First-principles data

tetragonal Pt8Zr [I4/mmm] | r2SCAN | ρ: 19.38 g/cc | average nearest-neighbor distance: 2.795 Å | lattice parameter a: 8.443 Å | lattice parameter c: 3.971 Å | mean bond length between the Zr site and its 12 nearest neighbours: 2.799 Å; vs experiment: a = 8.411, c = 3.96 Å (polycrystal, X-ray diffraction at room temperature)
hexagonal yttrium dialuminide [P6/mmm], -1% biaxial strain in the (0001) plane | LDA (remark: without LO-TO splitting) | highest optical phonon frequency at Γ: 388 cm⁻¹
Ba10CaLa [I4/mmm] | PBEsol | density of states within about 0.4 eV of the Fermi energy: 1.506 states/eV per atom
rhombohedral OPYZn [R-3m] | HSE06 | theoretical bandgap energy: 2.0 eV
orthorhombic Cd3MgS3Te [Pmn21] | PBEsol | incompressibility: 54 GPa
hexagonal vanadium monosulfide [P-6m2] | optB88-vdW | mean atomic volume: 13 Å³ per atom; vs experiment: VS (P63/mmc): volume 14.21 Å³/atom (diffraction)
tetragonal NiPdPt8 [P4/m], -0.8% biaxial strain in the (001) plane | r2SCAN (remark: doubtful: the run may have ended in a false, metastable or unconverged electronic or spin state) | minimum optical phonon frequency ω_min at the Γ point (imaginary modes negative): -204.3 cm⁻¹
cubic AuMgPdZn [F-43m] | r2SCAN-L | density of states within about 0.2 eV of the Fermi energy: 0.318 states/eV per atom | average Fermi velocity: 11.04 10⁵ m/s
SnPd2Cu [Fm-3m] | MS0 | E_form: -0.4 eV/atom
tetragonal AlAs2GaO8 [I-4m2] | r2SCAN+D3(BJ) | mean atomic volume: 10 Å³ per atom
tetragonal Br4LiNi [I-4] | PBEsol+SOC (remark: not the ground state) | magnetic moment per atom: 0.5 μ_B/atom
tetragonal CdO2Zn [P4/mmm] | vdW-DF2 | density of states within about 0.2 eV of the Fermi energy: 0.160 states/eV per atom | average Fermi velocity: 2.259 10⁵ m/s
tetragonal Au3Nb2Ta [P4/mmm] | PBEsol | elastic constant C33: 287.6 GPa | elastic constant C44: 127.1 GPa | intraband plasma frequency ωp (isotropic average): 6.815 eV | intraband plasma energy for polarisation parallel to the basal plane: 7.630 eV | c-axis Drude plasma frequency: 4.785 eV | mean ρ0 × λ over crystal directions: 7.050 10⁻¹⁶ Ω m²
Zn3HgS3Te [Pmm2] | HSE06 | theoretical bandgap energy: 0.9 eV
tetragonal Cu2LaLuO2Se2 [P4mm] | r2SCAN | mean atomic volume: 17 Å³ per atom
rhombohedral Al2B2GaSb5 [R3m], -1% uniaxial strain along [0001] | r2SCAN | minimum optical phonon frequency ω_min at the Γ point (imaginary modes negative): 39.42 cm⁻¹
rhombohedral LaO6Sr2Ta [R-3] | r2SCAN (remark: without LO-TO splitting) | highest optical phonon frequency at Γ: 777 cm⁻¹
tetragonal Nb3Se2Ta [P4mm] | rVV10 | minimum optical phonon frequency ω_min at the Γ point (imaginary modes negative): 51.39 cm⁻¹
orthorhombic osmium diboride, +2% biaxial strain in the (001) plane | HSEsol | mean atomic volume: 9 Å³ per atom; vs experiment: unstrained OsB2 (Pmmn): volume 9.14 Å³/atom (diffraction)
sulvanite-type copper vanadium telluride [P-43m] | PET-OMAD-S+D3(BJ) (machine-learned potential) | E_form: -0.1 eV/atom
SrHfP2O8 [P-3m1] | PET-OMat-S (machine-learned potential) | polycrystalline shear modulus in the Voigt-Reuss-Hill approximation: 40.19 GPa | aggregate Young's modulus Y (VRH): 101.3 GPa | elastic constant C11: 165.6 GPa | elastic constant C12: 86.76 GPa | elastic constant C13: 27.93 GPa | elastic constant C33: 83.83 GPa
marcasite-type ruthenium dinitride | SevenNet-l3i5 (machine-learned potential) | mean atomic volume: 9 Å³ per atom
trigonal CdCl6SbTl [P312] | MACE-MPA-0 (machine-learned potential) | polycrystalline shear modulus in the Voigt-Reuss-Hill approximation: 5.29 GPa | aggregate Young's modulus Y (VRH): 14.15 GPa | elastic constant C11: 27.80 GPa | elastic constant C12: 15.28 GPa | elastic constant C13: 10.03 GPa | elastic constant C33: 15.02 GPa
Cs2AgBiBr6 [Fm-3m], at 2 GPa | PBEsol | electron effective mass: 0.27 m_0
monoclinic CuNiO2 [C2/m] | HSE06 (remark: doubtful) | maximum site-projected spin moment: 1.636 μB
tetragonal Al2AsSb [I-42d] | PET-MAD-S 1.6 (machine-learned potential) | elastic constant C44: 43.65 GPa | Hill-averaged Poisson ratio: 0.260 | estimated Vickers hardness (empirical correlation): 5.016 GPa | polycrystalline longitudinal sound velocity: 5.062 km/s | speed of sound (shear waves, polycrystal): 2.885 km/s | θD from the mean sound velocity: 321.9 K
CaMgSn [P4/nmm] | PBEsol | incompressibility: 42 GPa
orthorhombic CGe3PbSi3 [Pmm2], +3.6% biaxial strain in the (100) plane | PBEsol | density of states within about 0.2 eV of the Fermi energy: 0.057 states/eV per atom | strain energy: 27.64 meV atom⁻¹ | mean in-plane stress σ∥ (positive = tensile): 5.631 GPa
cubic AuClLi2 [Fm-3m] | PBEsol (remark: without LO-TO splitting) | highest optical phonon frequency at Γ: 240 cm⁻¹
CsLi2SbBr6 [R-3] | r2SCAN+D3(BJ) | E_form: -1.5 eV/atom
CdZnS2 [R3m], +4.5% shear strain between [0001] and [11-20] | PBEsol | strain energy: 2.691 meV atom⁻¹ | σ_shear: 0.879 GPa
MoPt2-type Ni2V, +0.8% biaxial strain in the (010) plane | MACE-MPA-0 (machine-learned potential) (remark: without LO-TO splitting) | highest optical phonon frequency at Γ: 226 cm⁻¹